CdMgS2 (space group P3m1), (11-20) surface, 8.2 Å film by GGA-PBEsol -> surface energy σ 0.5 J/m2
Cu₆GaSn (space group No. 187) by r2SCAN meta-GGA -> calculated band gap 0.0 eV
lithium zinc antimonide (LiZnSb) (space group No. 186), (112̄0) face, 8.7 Å thick by DFT-LDA -> surface energy σ 0.6 J/m2
Ge₅SiN₈ (space group No. 82), In-on-Ge substitution (InGe) (site 2 of 2), 1/10 substitution by DFT-LDA -> net spin magnetisation per cell 1 μ_B, max. atomic spin moment ms 0.291 μ_B
ZrNCl (space group R-3m), neutral H interstitial, 24-atom cell, from the pure elements by DFT-LDA (remark: doubtful: it includes the strain energy of another functional's geometry) -> E_form 0.9 eV
Mo₂SSe₃ (space group No. 11) by optB86b-vdW (remark: doubtful) -> effective mass of electrons 0.55 m₀
SnSeS (space group P1) by PBE+D3(BJ) -> cell length a 6.499 Å, cell parameter along the b axis 6.500 Å, lattice constant c 7.002 Å, mass per unit volume 5.279 g/cc, ⟨dNN⟩ 2.626 Å, mean spacing of neighbouring layers 5.926 Å
wurtzite magnesium telluride(112̄0) surface, 11.4 Å thick by GGA-PBEsol -> electron affinity χ 3.3 eV
FeCoSi₄ (space group No. 166) by GGA-PBEsol -> cell length a 3.769 Å, lattice constant c 18.43 Å, mass per unit volume 4.988 g/cc, ⟨dNN⟩ 2.306 Å, shortest interatomic contact 2.306 Å
Ga₆Te₂SSe₃, 2D form by HSE06 hybrid DFT -> calculated band gap 2.7 eV
LuAlGa₂O₆ (space group No. 8) by MACE-MPA-0+D3(BJ) (machine-learned potential) -> bulk modulus K 140 GPa
B2 ScAl (space group No. 221) by MACE-MPA-0 (machine-learned potential) -> mean atomic volume 20 Å3/atom
lead fluoride (PbF₂) (space group No. 225), (111) face, 6.9 Å thick by GGA-PBE -> ⟨dNN⟩ 2.438 Å, film thickness (nucleus to nucleus) 4.691 Å
Pt2GeSi (space group Pm), Al substituting for Si (next to 2 Ge and 6 Pt), 12.5% Al by GGA-PBEsol -> average DOS within approximately ±0.4 eV of the Fermi level 0.255 states/eV per atom
rutile vanadium dioxide(001) surface, 7.0 Å thick by r2SCAN meta-GGA -> E_vac − EF 5.1 eV [experimental value: VO2 (P21/c): work function = 4.81 eV]
In₆P₂As₃Sb (space group No. 8) by GGA-PBEsol -> mean atomic volume 28 Å3/atom
MgZnO₂(010) surface (space group No. 12), 6.0 Å thick by r2SCAN meta-GGA -> calculated smallest direct gap 1.547 eV [experimental value: MgZnO2 (alloy, P63mc): band gap = 4.5 eV (film)]
NbMnGe (space group No. 189) by r2SCAN meta-GGA -> net magnetic moment μ 0.9 μB per atom
Hf₅Zr₂N₇ (space group No. 71), O-on-N substitution (ON) (site 3 of 4), 14.3% O-doped by LAK -> average DOS within approximately ±0.4 eV of the Fermi level 0.315 states/eV per atom
KCu₂VSe₄ (space group No. 40) by GGA-PBE -> cell length a 7.744 Å, cell parameter along the b axis 18.91 Å, lattice constant c 5.623 Å [experimental value: a = 7.58, b = 18.484, c = 5.565 Å (293 K, diffraction, on the paper's own axes)]
Cs₂SnBr₃I₃ (space group No. 42) by HSE06 hybrid DFT -> calculated largest Eg near the Fermi energy 2.403 eV, calculated energy gap between occupied and unoccupied states 1.418 eV [experimental value: Cs2SnBr3I3 (cubic, Fm-3m): band gap = 1.43 eV]
WPb₂(0001) surface (space group No. 180), 10.2 Å thick by GGA-PBE -> E_vac − EF 4.1 eV
CoAgAs2 (space group P-3m1) by DFT-LDA -> average DOS within approximately ±0.2 eV of the Fermi level 0.698 states/eV per atom, ⟨vF⟩ 3.855 10⁵ m/s
hexagonal tungsten carbide (space group No. 187) by AM05 -> average DOS within approximately ±0.4 eV of the Fermi level 0.153 states/eV per atom